{"compound": "Ta2Ti3Si3", "space_group": "Ama2, orthorhombic", "system": "neutral V_Si (site 3 of 3), 32-atom supercell", "method": "DFT-PBEsol", "remark": "doubtful: the average over energy may be far from the value at the Fermi level itself, and can even change the other way", "average DOS within approximately ±0.4 eV of the Fermi level [states/eV per atom]": 0.786}
{"compound": "rocksalt silver monochloride", "space_group": "Fm-3m, cubic", "system": "(001) slab, film thickness 16.8 Å", "method": "DFT-r2SCAN", "electron affinity (EA) [eV]": 4.2, "experiment": "AgCl (Fm-3m): electron affinity 3 eV"}
{"compound": "SnSi9", "space_group": "Cm, monoclinic", "system": "neutral Sn_Si (site 9 of 9), supercell of 30 atoms, under silicon-rich conditions", "method": "DFT-r2SCAN", "energy of formation [eV]": -0.3}
{"compound": "ReMoS2Te2", "space_group": "Imm2, orthorhombic", "system": "As_Te (next to 2 Mo and 1 Re), substituted fraction x = 1/8", "method": "DFT-PBE", "energy of substitution [eV]": 0.5}
{"compound": "Ga4CdAs4Se", "space_group": "Cm, monoclinic", "system": "Ge_Ga (site 2 of 4), substituted fraction x = 1/12", "method": "DFT-PBE", "a-axis lattice constant [angstrom]": 7.188, "unit-cell parameter b [angstrom]": 4.147, "c-axis length [angstrom]": 17.12, "average bond length at the dopant site (4 nearest neighbors) [angstrom]": 2.542, "relative change in mean atomic volume [%]": 1.146}
{"compound": "InGa2Al2Sb5", "space_group": "R3m", "system": "(11-20) surface, 6.6 Å film", "method": "DFT-r2SCAN", "IP [eV]": 5.0}
{"compound": "hcp yttrium", "system": "(10-11) slab, film thickness 10.9 Å", "method": "DFT-PBEsol", "WF [eV]": 3.2, "experiment": "Y (P63/mmc): work function 3.1 eV (photoelectric measurement)"}
{"compound": "SnSSe", "space_group": "C2/m, monoclinic", "method": "PET-OMAD-S+D3(BJ) (machine-learned potential)", "cell volume per atom [Å³/atom]": 22}
{"compound": "rutile (titanium(IV) oxide)", "system": "(001) slab, film thickness 4.4 Å", "method": "DFT-HSE06", "IP [eV]": 6.3, "experiment": "ionisation energy 7.57 eV (single crystal, (001) face, UPS work function plus XPS valence-band edge)"}
{"compound": "AlIn3P2As2", "space_group": "R3m, rhombohedral", "system": "Ge_P (next to 1 Al and 3 In), with 12.5% germanium", "method": "DFT-PBE", "remark": "doubtful: the moment doesn't fit the electron count, so bands are partly filled on this k-mesh", "computed HOMO-LUMO gap [eV]": 0.000}
{"compound": "lutetium nickel borocarbide", "space_group": "I4/mmm, tetragonal", "system": "(100) slab, film thickness 3.4 Å", "method": "DFT-PBE", "remark": "doubtful: it includes the strain energy of another functional's geometry", "specific surface energy [J m-2]": 2.2}
{"compound": "AlAg2Sc", "space_group": "Fm-3m, cubic", "system": "(110) slab, film thickness 4.6 Å", "method": "DFT-PBEsol", "specific surface energy [J m-2]": 1.3}
{"compound": "InGaSSe", "space_group": "P3m1", "method": "PBE+D3(BJ)", "reciprocal of the direction-averaged inverse hole effective mass [mₑ]": 0.247}
{"compound": "SnGeSeTe", "space_group": "R3m, rhombohedral", "system": "(010) slab, film thickness 8.4 Å", "method": "PW91", "computed smallest valence-to-conduction band gap at the same k-point [eV]": 0.732}
{"compound": "TiTa3Si8", "space_group": "C222, orthorhombic", "system": "neutral V_Ta (10-fold site), 24-atom supercell", "method": "DFT-r2SCAN", "average DOS within approximately ±0.4 eV of the Fermi level [states/eV per atom]": 0.258}
{"compound": "Ga4CdMgO8", "space_group": "F-43m, cubic", "method": "HSE06@PBE", "computed max. energy gap near E_F [eV]": 3.666, "computed HOMO-LUMO gap [eV]": 3.666}